First-principles data

In2GaAlN4 (space group P3m1), +1% biaxial strain in the (0001) plane, other dimensions held by GW (G₀W₀@PBEsol) → theoretical minimum direct energy gap 1.093 eV
AgIn (space group P4/mmm, No. 123) by PBEsol → electronic density of states near the Fermi level (within about 0.2 eV) 0.335 states/eV per atom, average vF 12.41 10⁵ m/s
rutile zinc fluoride (space group P4₂/mnm, No. 136) by PBE → atomic volume 12.2 Å³ per atom [experiment: volume = 11.55 Å³/atom (diffraction)]
TaNbRu6 (space group P4/mmm) by PBE → electronic density of states near the Fermi level (within about 0.2 eV) 1.131 states/eV per atom